Simulation summary

* BaWSe4 [I41/amd], +2% biaxial strain in the (001) plane, other dimensions held: PBEsol strain energy per atom 3.754 meV per atom, average in-plane normal stress (+ tensile, − compressive) 0.789 GPa
* Ti2W4CN5 [P3m1, no. 156]: PET-OMat-S (machine-learned potential) atomic volume 10.3 Å3/atom
* YB [Cmcm, no. 63]: HSE06 computed energy gap 0.00 eV
* BaPt2Au3 [Cmmm, no. 65]: r²SCAN+D3(BJ)-ATM ΔHf -0.56 eV/atom
* Hf4W [I4/m, no. 87]: r²SCAN (remark: without LO-TO splitting) highest-frequency Γ mode without LO–TO splitting 160 cm⁻¹
* Sc6CuAuIn4 [I4/mmm, no. 139], (001) in-plane biaxial strain of -3%: r²SCAN electronic DOS in a window of about ±0.4 eV centered on the Fermi energy 0.799 states/eV per atom, average in-plane normal stress (+ tensile, − compressive) -2.075 GPa
* L12 TaAl3: vdW-DF3-opt2 electronic DOS in a window of about ±0.2 eV centered on the Fermi energy 0.558 states/eV per atom, mean Fermi speed 5.641 10⁵ m/s
* 2H-WS2 [P63/mmc], at 6 GPa: rev-vdW-DF2 lowest q = 0 optical phonon frequency ν_opt (minus sign if imaginary) 41.37 cm⁻¹, orientation-averaged phonon thermal conductivity at room temperature 131.6 W/mK, lattice contribution to the thermal conductivity normal to the c axis at room temperature 190.1 W/mK, c-axis component of the lattice thermal conductivity tensor at room temperature 14.59 W/mK, average lattice thermal conductivity of the isotopically pure crystal at room temperature 190.5 W/mK; vs experiment: WS2 (P63/mmc) at ambient pressure: thermal conductivity 53 W/(m K) (bilayer), thermal conductivity 124 W/(m K) (in the basal plane, 295 K), thermal conductivity 2.9 W/(m K) (along c, 295 K, frequency-domain thermoreflectance)
* Zr4NiCu [I422, no. 97]: EAM (force field) lowest q = 0 optical phonon frequency ν_opt (minus sign if imaginary) 94.05 cm⁻¹
* Au, -0.75% strain applied along the [111] axis: r²SCAN (remark: doubtful: the k-mesh, or the interpolation on it, may be too coarse) strain energy per atom -0.251 meV per atom, uniaxial normal stress (compression negative) 0.095 GPa
* Ge3S4Se2 [P3m1, no. 156]: r²SCAN+rVV10 a-axis lattice constant 3.475 Å, lattice constant c 17.95 Å, ρ_calc 4.460 g/cm3, mean NN distance 2.448 Å
* Mg2Zn3STe4 [R3m, no. 160], under biaxial strain of +1.5% in the (11-20) plane, other dimensions fixed: r²SCAN mean NN distance 2.620 Å, shortest S–neighbor distance in the first coordination shell 2.477 Å, longest center-to-vertex distance in the S coordination polyhedron 2.608 Å
* CoN [F-43m, no. 216]: r²SCAN electronic DOS in a window of about ±0.2 eV centered on the Fermi energy 0.719 states/eV per atom, mean Fermi speed 4.973 10⁵ m/s
* CdSiBi2 [I-42d, no. 122], +2% strain applied along the [100] axis: sX-LDA computed energy gap 0.00 eV
* RhGe2 [I4/mcm, no. 140]: HSE06 bulk modulus B0 161 GPa
* SrNiAuZn2 [Cmcm]: BEEF-vdW bulk modulus B0 58 GPa
* beta-ZnMoO4, (100) in-plane biaxial strain of -3%: r²SCAN atomic volume 10.6 Å3/atom; vs experiment: unstrained ZnMoO4 (P-1): volume 14.27 Å³/atom (diffraction)
* CaZn2O3 [P63mc, no. 186]: PET-MAD-S 1.6 (machine-learned potential) lowest q = 0 optical phonon frequency ν_opt (minus sign if imaginary) 19.36 cm⁻¹, orientation-averaged phonon thermal conductivity at room temperature 10.08 W/mK, lattice contribution to the thermal conductivity normal to the c axis at room temperature 11.50 W/mK, c-axis component of the lattice thermal conductivity tensor at room temperature 7.236 W/mK, average lattice thermal conductivity of the isotopically pure crystal at room temperature 10.37 W/mK
* La2NiGa3 [Pmm2, no. 25]: PBEsol computed energy gap 0.00 eV
* Ti2Ge3C5 [R3m, no. 160]: PET-OMAD-S (machine-learned potential) (remark: without LO-TO splitting) highest-frequency Γ mode without LO–TO splitting 731 cm⁻¹
* zinc-blende CdSe [F-43m]: AK13 computed energy gap 2.04 eV; vs experiment: band gap 1.7 eV (sphalerite, 300 K, direct)
* RhPt3 [P4/mmm, no. 123]: PET-OMAD-S (machine-learned potential) bulk modulus B0 271 GPa
* CaMgS2 [P4/mmm, no. 123]: PET-OMAD-S (machine-learned potential) ΔHf -1.80 eV/atom
* Co3Ag2Sn [C2/m, no. 12]: PET-OMat-S (machine-learned potential) (remark: without LO-TO splitting) highest-frequency Γ mode without LO–TO splitting 223 cm⁻¹